Calculated properties

Formula & Space group & Case & Functional & Remark & Result & expt. \\
\hline
Sr2FeNbO6 (strontium iron niobate) & C2/m & uniaxially strained by +2.4% along [010], zero transverse strain & DFT (r2SCAN) & not the ground state & net magnetization 0.50 μB per atom & - \\
Fe8PtNi & P3m1 & - & rMS-RPBEl & - & net magnetization 2.34 μB per atom & - \\
ZrSnTe4 & Cmc21 & - & rev-vdW-DF2 & - & enthalpy of formation -0.54 eV per atom & - \\
CrFePt6 & P4/mmm & under biaxial strain of -0.8% in the (110) plane & v2-sregTM & - & near-Fermi-level density of states (DOS, window half-width ≈ 0.2 eV) 1.054 states/eV per atom; near-EF spin polarization 28.03 %; largest local spin magnetic moment μ_spin 3.344 μB & - \\
Sc2BiSbSe6 & Cm & - & HSE06+D3 & - & calculated Eg^dir 1.479 eV & - \\
BiAs5Se6Te3 & P3m1 & - & optB88-vdW & - & calculated bandgap 0.34 eV & - \\
tetragonal CHN & I4mm & at 2 GPa & DFT (LDA) & - & minimum optical phonon frequency ω_min at the Γ point (imaginary modes negative) 306.1 cm-1 & - \\
PtTa2S4Se2 & C2/m & under 3 GPa & rev-vdW-DF2 & - & average volume per atom 19.0 Å³ per atom & - \\
half-Heusler MgCuSb & - & under biaxial strain of +3% in the (001) plane & LAK & - & average volume per atom 21.1 Å³ per atom & unstrained MgCuSb (F-43m): volume 19.55 Å³/atom (diffraction) \\
Zn4GaAlO7 & P63/mmc & - & DFT (PBEsol) & - & electron effective mass 0.23 m_e & - \\
C13H10N4O5 & C2 & - & HSE06+D3(BJ) & doubtful & orientationally averaged effective hole mass (harmonic average) 3.467 m_e & - \\
Sc4SSe3Te2 & R3m & - & rev-vdW-DF2 & - & enthalpy of formation -1.57 eV per atom & - \\
Ag7Ni & C2/m & - & DFT (PBEsol) & - & θD^el 245.2 K & - \\
HgSb2SeSCl2 & Cm & under biaxial strain of -2% in the (100) plane & hybrid DFT (HSE06) & - & a-axis lattice constant 15.56 Å; b-axis lattice constant 3.844 Å; cell parameter along the c axis 7.545 Å; ρ 4.864 g/cm³; avg. NN distance rNN 2.735 Å; min. Hg–1NN distance 3.476 Å & - \\
PbS (lead sulphide) & Pm-3m & under 3 GPa & hybrid DFT (HSE06) & - & average volume per atom 22.8 Å³ per atom & PbS (Fm-3m) at ambient pressure: volume 25.86 Å³/atom (120 K, diffraction) \\
CuTl5 & P4/mmm & fixed CuIn5 cell & BEEF-vdW & doubtful & near-Fermi-level density of states (DOS, window half-width ≈ 0.2 eV) 0.482 states/eV per atom & - \\
Ca3SeTe2 & P-3m1 & - & DFT (LDA) & - & orientationally averaged effective hole mass (harmonic average) 0.338 m_e; polycrystalline shear modulus in the Voigt-Reuss-Hill approximation 31.84 GPa; VRH Young's modulus 78.27 GPa; C11 87.75 GPa; C12 24.57 GPa & - \\
Sr (strontium) & Im-3m & under biaxial strain of -0.75% in the (111) plane & optB88-vdW & - & near-Fermi-level density of states (DOS, window half-width ≈ 0.2 eV) 1.032 states/eV per atom; average vF 3.122 10⁵ m/s; ΔE vs. the undeformed cell 0.627 meV/atom; mean in-plane stress σ∥ (positive = tensile) -0.255 GPa & - \\
ZnSiO3 (zinc metasilicate) & R3c & - & rigid-ion Morse (force field) & - & minimum optical phonon frequency ω_min at the Γ point (imaginary modes negative) 169.1 cm-1 & - \\
Ba2Ge2AsP3 & C2 & +0.8% uniaxial strain parallel to [001] & M11 & - & calculated bandgap 4.65 eV & - \\
TlHCl2 & P21/m & - & BEEF-vdW & doubtful: it relaxed to a cell whose proportions differ from the given one's by over 8% & enthalpy of formation -0.87 eV per atom & - \\
MgAu2Ga & P63/mmc & - & DFT (r2SCAN) & - & a-axis lattice constant 4.382 Å; cell parameter along the c axis 8.688 Å; ρ 11.22 g/cm³; avg. NN distance rNN 2.708 Å & a = 4.402, c = 8.54 Å (297 K, X-ray diffraction) \\
Co3PtGe4 & C2/m & fixed Co3NiGe4 cell & HSE12s & - & near-Fermi-level density of states (DOS, window half-width ≈ 0.2 eV) 0.233 states/eV per atom & - \\
Ag2CeN2 & P-3m1 & - & PET-OMat-S (machine-learned potential) & - & average volume per atom 15.5 Å³ per atom & - \\